Calculated properties

formula	symmetry	case	lab value	method	volume [Å³/atom]
Na3V6N11	P4bm, No. 100	-	-	PBEsol	13.8
WMoS3Se	Cm	+1.5% biaxial strain in the (100) plane	-	PBE+D3(BJ)	18.3
YPt2PbP	P4/nmm	-	-	PET-MAD-S 1.6 (machine-learned potential)	20.5
L12 FePd3	Pm-3m	-	-	MACE-MPA-0 (machine-learned potential)	14.8
MgAgAs-type ErNiSb	-	under biaxial strain of -1.5% in the (001) plane	unstrained ErNiSb (F-43m): volume = 20.55 Å³/atom (diffraction)	PET-OMat-S (machine-learned potential)	20.4
La4YLuO9	Cm, No. 8	under biaxial strain of +0.5% in the (100) plane	-	PBEsol	15.0
Ga8N5P3	P3m1	-	-	PET-OMAD-S+D3(BJ) (machine-learned potential)	13.9
diamond cubic silicon	-	-	volume = 20.02 Å³/atom (diffraction)	RPBE	20.9
LaNi2Si3	P6/mmm, No. 191	under biaxial strain of +0.8% in the (0001) plane	-	PBEsol	15.0
W2ReO9	Cmmm, No. 65	-	-	PET-OMAD-S (machine-learned potential)	14.9
Zr2NbV2Re	C2/m, No. 12	under biaxial strain of +1.5% in the (010) plane	-	PBEsol	17.3
AlSc2InN4	P4/mmm, No. 123	-	-	SevenNet-0 (machine-learned potential)	11.3
CdCu2O3	P3m1, No. 156	under biaxial strain of -0.8% in the (0001) plane	-	SevenNet-l3i5 (machine-learned potential)	13.3
InGaN2	P-4m2, No. 115	-	-	GFN1-xTB (tight binding)	14.8
Ru3O8	Cmmm, No. 65	-	-	MACE-MPA-0 (machine-learned potential)	11.2
SnGeSi4O12	C2, No. 5	-	-	PBEsol	13.6
LiBeAs	P4/nmm	-1% uniaxial strain along [100]	unstrained LiBeAs (P4/nmm): volume = 14.57 Å³/atom (diffraction)	WC	14.1
Co2NiAl	Fm-3m, No. 225	at a pressure of 6 GPa	-	SevenNet-l3i5 (machine-learned potential)	11.0
GaAl2B2As5	Imm2, No. 44	under uniaxial strain of -3% in the [100] direction	-	MACE-MPA-0+D3(BJ) (machine-learned potential)	18.5
Nb2WCN2	P3m1, No. 156	-	-	SevenNet-0 (machine-learned potential)	11.1
Fe3CoNi2B6	Amm2, No. 38	-	-	PBE	7.9
Ta2Se5	I4/mmm, No. 139	-	-	MACE-MPA-0 (machine-learned potential)	40.2
Cs2LiSbI6	Fm-3m, No. 225	at a pressure of 1.5 GPa	-	WC	37.6
K2LaYTe4	C2/m, No. 12	-	-	PBEsol	36.0